DFT results

At the GLLB-SC level, ZrSiO4 [I41/amd] shows a hole effective mass mh* harmonically averaged over directions of 1.959 m_0. According to LDA, B2 RhAl [Pm-3m] (-1.5% uniaxial strain along [111]) has a N(E) within ~0.2 eV of EF of 0.248 states/eV per atom, an average Fermi velocity of 5.439 10⁵ m/s, a polarization-averaged intraband plasma energy of 4.993 eV, an ab-plane unscreened plasma frequency of 4.996 eV, an intraband plasma frequency ωp (E ∥ c) of 4.987 eV and a direction-averaged ρλ of 16.79 10⁻¹⁶ Ω m². At the r2SCAN level, half-Heusler RhTiSb [No. 216] shows a hole effective mass mh* harmonically averaged over directions of 0.644 m_0. According to PBEsol, Zn2SeTe [P-4m2] (+3% uniaxial strain along [001], other dimensions held) has a conduction-band effective mass of 0.08 m_0. Experiment gives unstrained Sn (α, Fd-3m) a band gap of 0.0 eV (0 K). According to SCAN, alpha-elemental tin [No. 227] (-1.6% uniaxial deformation along [110]) has a calculated band-gap energy of 0.00 eV. At the PBEsol level, ZnY [No. 166] shows a N(E) within ~0.4 eV of EF of 0.916 states/eV per atom, an arithmetic mean of the Voigt and Reuss shear moduli of 33.64 GPa, an aggregate Young's modulus Y (VRH) of 86.33 GPa, a frequency of the highest optical mode at Γ in the computed cell of 155.2 cm⁻¹, a polycrystalline Poisson's ratio ν (Hill average) of 0.283 and a longitudinal wave speed cL in a polycrystal of 4.351 km s⁻¹. At the PET-OMAD-S (machine-learned potential) level, InLi2Mg [No. 225] shows an atomic volume of 18.3 Å³ per atom. Measurements on TaB2 (P6/mmm) find a volume of 8.93 Å³/atom (diffraction). According to PET-OMAD-S (machine-learned potential), AlB2-type TaB2 [P6/mmm] has an atomic volume of 9.0 Å³ per atom. According to LDA, cubic antiperovskite MgCNi3 (P = 3 GPa) has an atomic volume of 10.3 Å³ per atom. In experiments on Zn (P63/mmc) at ambient pressure, the volume is 15.21 Å³/atom (diffraction). At the PBE level, hexagonal close-packed zinc metal (P = 8 GPa) shows an atomic volume of 13.9 Å³ per atom. At the r2SCAN level, VInBa2O6 [No. 225] shows a D_calc of 6.647 g/cm³, an average nearest-neighbor distance ⟨dNN⟩ of 2.118 Å, a unit-cell parameter a of 8.123 Å and a ⟨dNN⟩ (V site, 6-fold coordination) of 1.894 Å. Experiment gives AlN (Fm-3m) a bulk modulus of 221 GPa (rock-salt, high-pressure phase, zero-pressure value, energy-dispersive XRD). According to LDA, AlN [Fm-3m] has a B0 of 277 GPa. According to PET-OMAD-S (machine-learned potential), Co2RhTa [No. 123] (remark: without LO-TO splitting) has a highest optical phonon frequency at Γ of 253 cm⁻¹. Experiment gives unstrained SiO2 (P3121) a volume of 12.62 Å³/atom (diffraction). According to BKS (force field), alpha-quartz silicon(IV) oxide [No. 152] (+2.4% uniaxial deformation along [0001]) has an atomic volume of 12.9 Å³ per atom. According to LDA, AlRu3 [No. 225] (using the Cu3Al cell parameters) has a net spin moment of 0.00 μB per atom. According to LDA, BeK4P2 [No. 166] (remark: doubtful: it includes the strain energy of another functional's geometry) has an E_f of -0.40 eV per atom. Experiment gives CaO (Fm-3m) a volume of 13.92 Å³/atom (298 K, diffraction). At the PET-OMAD-S (machine-learned potential) level, rock-salt CaO [Fm-3m] shows an atomic volume of 13.5 Å³ per atom. According to PBEsol, ZrGa2Al [Fm-3m] has a N(E) within ~0.2 eV of EF of 0.905 states/eV per atom, an average Fermi velocity of 4.606 10⁵ m/s, a polarization-averaged intraband plasma energy of 6.236 eV and a direction-averaged ρλ of 7.737 10⁻¹⁶ Ω m². At the PET-OMAD-S (machine-learned potential) level, 2H-YCuO2 [P63/mmc] shows an atomic volume of 15.0 Å³ per atom. In experiments on CaC2 (P-1), the volume is 16.32 Å³/atom (diffraction). According to LDA, calcium dicarbide-I has an atomic volume of 14.8 Å³ per atom. According to PBEsol, antifluorite dilithium telluride has a lowest zone-center optical phonon frequency (negative if imaginary) of 259.5 cm⁻¹, an average κL at 300 K of 8.602 W/mK and an average lattice thermal conductivity of the isotopically pure crystal at 300 K of 9.341 W/mK. At the PBEsol level, O3-ScNaO2 shows a B0 of 111 GPa. At the LDA level, zinc-blende magnesium telluride shows a polycrystalline Poisson's ratio ν (Hill average) of 0.357, a longitudinal wave speed cL in a polycrystal of 3.772 km s⁻¹, a shear sound speed (polycrystalline) of 1.778 km s⁻¹ and a Debye temperature (elastic) of 186.7 K. As measured, FeSe2 (Pnnm) has a band gap of 1.0 eV (orthorhombic). According to HSE06, marcasite-type iron diselenide (remark: doubtful: the k-points may have missed a band edge, or a crossing of bands) has a calculated band-gap energy of 1.59 eV. At the PET-OMAD-S (machine-learned potential) level, half-Heusler yttrium platinum antimonide shows an arithmetic mean of the Voigt and Reuss shear moduli of 52.41 GPa, an aggregate Young's modulus Y (VRH) of 134.7 GPa, a single-crystal elastic constant C11 of 170.0 GPa, a single-crystal elastic constant C12 of 71.86 GPa, a single-crystal elastic constant C44 of 54.75 GPa and a polycrystalline Poisson's ratio ν (Hill average) of 0.285. According to r2SCAN, perovskite KMgF3 [Pm-3m] has a conduction-band effective mass of 0.52 m_0. When Ga2PAs (alloy, F-43m) is measured, the band gap is 2.0 eV (300 K). According to PBEsol, CuAu-ordered Ga2PAs [No. 115] has a calculated band-gap energy of 1.04 eV. According to PBEsol, ZnBe3Se4 [No. 215] has an atomic volume of 18.2 Å³ per atom. At the PBEsol level, InSc2N3 [No. 139] shows a lowest zone-center optical phonon frequency (negative if imaginary) of 133.3 cm⁻¹, an average κL at 300 K of 16.02 W/mK, a κph(300 K) perpendicular to the c axis of 18.32 W/mK and an average lattice thermal conductivity of the isotopically pure crystal at 300 K of 16.04 W/mK. As measured, unstrained AlAs (F-43m) has a smallest direct gap of 3.02 eV (298 K, at zone centre). At the HSE06@PBE level, zinc-blende aluminium arsenide (+3% strain along the [110] axis, no transverse cell relaxation) shows a calculated lowest direct band-gap energy E_dir of 2.402 eV. At the PBE level, half-Heusler NiTiGe shows an atomic volume of 15.1 Å³ per atom. According to PET-MAD-S 1.6 (machine-learned potential), AlAgRuTi [No. 119] has an arithmetic mean of the Voigt and Reuss shear moduli of 40.44 GPa, an aggregate Young's modulus Y (VRH) of 111.9 GPa, a single-crystal elastic constant C11 of 198.0 GPa, a single-crystal elastic constant C12 of 185.8 GPa, a single-crystal elastic constant C13 of 111.6 GPa and a single-crystal elastic constant C33 of 228.6 GPa.